In experiments on GaSb (zincblende, F-43m) at ambient pressure, the band gap is 0.75 eV (300 K). Within LDA, zinc-blende GaSb (F-43m) (at 1 GPa) is found to have a computed smallest direct gap of 0.261 eV.
Measurements on unstrained GaP (F-43m) find a smallest direct gap of 2.9 eV (300 K). Within PBE0@PBE, gallium monophosphide ((001)-plane biaxial strain: +2.4%, cell clamped out of plane) is found to have a computed smallest direct gap of 2.936 eV.
layered lithium cobaltate (R-3m) was studied in HSE06, where its computed smallest direct gap equals 4.168 eV.
Experimentally, unstrained SiO2 (P42/mnm) has an optical gap of 8.75 eV (single crystal, 290 K, optical absorption threshold). Within GW (G₀W₀@PBE), stishovite (silicon(IV) oxide) (P4_2/mnm) (under uniaxial strain of -1% in the [100] direction) is found to have a computed smallest direct gap of 8.437 eV.
In the lab, Mg0.5Zn0.5O (alloy, P63mc) shows a band gap of 4.5 eV (film). Within WC, tetragonal ordered Mg0.5Zn0.5O (P4/mmm) is found to have a computed smallest direct gap of 2.789 eV.
As measured, unstrained In0.5Ga0.5P (alloy, F-43m) has a band gap of 1.85 eV (direct). trigonal ordered In0.5Ga0.5P (P3m1) (under uniaxial strain of +3.6% in the [0001] direction) was studied in HSE06@PBE, where its computed smallest direct gap equals 1.200 eV.
Experimentally, BaCd2P2 (P-3m1) has a band gap of 1.51 eV (extrapolated with Varshni's formula, for 0 K, by photoluminescence). BaCd2P2 (P-3m1) was studied in LDA, where its computed smallest direct gap equals 0.785 eV.
cubic barium dichloride (Fm-3m) (under 4 GPa) was studied in PBEsol+D3, where its computed smallest direct gap equals 5.898 eV.
As measured, CaAl2S4 (Fddd) has a band gap of 4.63 eV (single crystal, 300 K, optical energy gap). CaAl2S4 (I-4) was studied in PW91, where its computed smallest direct gap equals 3.974 eV.
Within PBEsol, rhombohedral YTlSe2 (R-3m) is found to have a computed smallest direct gap of 1.738 eV.
tetragonal ordered AlP0.5Sb0.5 (P-4m2) was studied in HSE06, where its computed smallest direct gap equals 1.224 eV.
When ZnS (2H, P63mc) at ambient pressure is measured, the band gap is 3.91 eV (2 K, gap at Gamma). Within HSE06@PBE, 2H-zinc(II) sulfide (under 2.5 GPa) is found to have a computed smallest direct gap of 3.621 eV.
When unstrained InP (sphalerite, F-43m) is measured, the band gap is 1.35 eV (at Γ). indium monophosphide ((111)-plane biaxial strain: +2%, cell clamped out of plane) was studied in GW (G₀W₀@PBE), where its computed smallest direct gap equals 0.943 eV.
Experimentally, Ca2Si (Pnma) has a band gap of 0.9 eV (298 K). Within PBE, cubic dicalcium silicide is found to have a computed smallest direct gap of 0.574 eV.
When unstrained AlP (zincblende, F-43m) is measured, the smallest direct gap is 3.62 eV (298 K). zinc-blende aluminum monophosphide (F-43m) (under uniaxial strain of +1% in the [111] direction) was studied in LDA, where its computed smallest direct gap equals 2.954 eV.
In experiments on BP (F-43m), the smallest direct gap is 4.25 eV (film, photo- and electroreflectance). zinc-blende boron monophosphide (F-43m) (under 12 GPa) was studied in HSE06, where its computed smallest direct gap equals 4.463 eV.